Mn3Sn in Pm-3m; DFT-r2SCAN; bulk modulus 78 GPa [experiment: Mn3Sn (hexagonal kagome, antiferromagnetic, P63/mmc): bulk modulus 64.5 GPa (single crystal, 300 K, resonant ultrasound spectroscopy)]
Bi1 Cs3 Pt1 Sr1 in Pmn2_1; r2SCAN+rVV10; bulk modulus 18 GPa
Heusler compound Ru2CrSi; DFT-r2SCAN; bulk modulus 273 GPa
HoFeC2 in Amm2; DFT-r2SCAN; bulk modulus 162 GPa